First-principles data

Crystal & Symmetry & Case & lab value & Functional & Remark & net magnetic moment μ [μB/atom] \\
\hline
Ru3Co2Cu & Pm & -3% axial strain along [010] at fixed cross-section & - & DFT (PBE) & - & 0.4 \\
CoPt2Ni & P3m1 & biaxial ε∥ = -3%, (0001) plane & - & DFT-LDA & - & 0.8 \\
NaLaFeTaO6 & F-43m & - & - & PBEsol+U & - & 0.5 \\
Gd2NClI2 & P-4m2 & - & - & DFT (PBEsol) & - & 2.3 \\
Fe2CoPd2Ni3 & C2/m & - & - & rev-vdW-DF2 & - & 1.2 \\
PbMnI4 & R-3m & - & - & PBE+D3(BJ) & - & 0.8 \\
SrMn2As2 & P-3m1 & (0001) in-plane biaxial strain of +2%, no out-of-plane cell relaxation & - & r2SCAN meta-GGA & not the ground state & 1.7 \\
cubic EuTiO3 & - & external pressure of 9 GPa & EuTiO3 (I4/mcm) at ambient pressure: saturation moment per atom 1.386 μB (powder, in a saturating field, 1.3 K, saturation magnetisation above 1.4 T) & DFT (PBEsol) & - & 1.4 \\
olivine LiFeAsO4 & Pnma & - & - & DFT (PBEsol) & - & 0.6 \\
PtFe & Pm-3m & on the lattice of CoFe & unstrained PtFe (P4/mmm): net moment 1.7 μB/atom & DFT (PBEsol) & - & 1.2 \\
TiNbO4 & P21/c & - & - & WC & - & 0.1 \\
HfTa2TiO8 & Cmmm & - & - & DFT (PBE) & - & 0.1 \\